Computed values

## monoclinic Ta2Nb2P3N in C2, #5, Si at the P position (Si(P)) (next to 2 Nb and 4 Ta), 16.7% Si doping
GGA-PBEsol results
lattice constant a: 4.579 Å
lattice constant b: 11.10 Å
lattice constant c: 4.568 Å
mean distance from the doped site to its 6 nearest neighbours: 2.467 Å
change in volume per atom: 0.959 %

## Co3NiSi4 in R3, Al substituting for Si (next to 6 Co, 1 Ni and 6 Si), 25% Al
r²SCAN results
lattice constant a: 6.228 Å
lattice constant c: 7.775 Å
mean distance from the doped site to its 13 nearest neighbours: 2.549 Å
change in volume per atom: 2.285 %

## In2Te5 in I4/m
GGA-PBEsol results
lattice constant a: 7.960 Å
lattice constant c: 7.271 Å
density: 6.253 g/cm³
mean distance to the nearest neighbour: 2.848 Å
mean distance from In to its 4 nearest neighbours: 2.821 Å

## trigonal SrZn2Sb2 in P-3m1, #164
GGA-PBEsol results
lattice constant a: 4.484 Å
lattice constant c: 7.600 Å
density: 5.797 g/cm³
mean distance to the nearest neighbour: 2.810 Å
mean distance from Sb to its 4 nearest neighbours: 2.709 Å
experiment: a = 4.5, c = 7.716 Å (polycrystal, powder X-ray diffraction)

## SrPbHf2O6 in I-42m, V substituting for Hf, 1 in 8
GGA-PBEsol results
lattice constant a: 5.692 Å
lattice constant c: 8.242 Å
mean distance from the doped site to its 6 nearest neighbours: 1.961 Å
change in volume per atom: -1.974 %

## tetragonal Cs2ClBr in P4/mmm, #123
GGA-PBEsol results
lattice constant a: 5.891 Å
lattice constant c: 4.168 Å

## GeSiO4 in C2, Ga substituting for Si, 1 in 6
GGA-PBEsol results
lattice constant a: 8.999 Å
lattice constant b: 5.074 Å
lattice constant c: 8.467 Å
mean distance from the doped site to its 4 nearest neighbours: 1.818 Å
change in volume per atom: 2.130 %

## rhombohedral Pb2TeS in R-3m, #166, C at the S position (C(S)), biaxially strained by -1.5% in the (0001) plane ({111} in cubic notation), substituted fraction 1/7
GGA-PBE results
lattice constant a: 4.371 Å
lattice constant c: 21.61 Å
mean distance from the doped site to its 6 nearest neighbours: 2.691 Å
change in volume per atom: -2.476 %

## orthorhombic Ag3Cu3Sn2 in Pmm2, #25, Cd at the Ag position (Cd(Ag)) (site 2 of 2), at a (100) biaxial strain of -0.75% (ordered structure's axes), site fraction 1/12
DFT-LDA results
lattice constant a: 4.499 Å
lattice constant b: 5.672 Å
lattice constant c: 4.853 Å
mean distance from the doped site to its 12 nearest neighbours: 2.830 Å
change in volume per atom: 0.361 %

## trigonal Ga4TeSe2S in P3m1, #156, Sb at the Se position (Sb(Se)) (site 1 of 2), 1/8 substitution
r²SCAN+D3(BJ) results
lattice constant a: 3.798 Å
lattice constant c: 16.32 Å
mean distance from the doped site to its 3 nearest neighbours: 2.600 Å
change in volume per atom: 0.892 %

## ZrSSe in P-3m1
PBE+D3(BJ) results
lattice constant a: 3.588 Å
lattice constant c: 12.05 Å
density: 5.001 g/cm³
mean distance to the nearest neighbour: 2.611 Å
mean spacing of the layers: 6.025 Å

## rhombohedral Fe2Ni3 in R-3m, #166
GGA-PBE results
lattice constant a: 2.509 Å
lattice constant c: 30.99 Å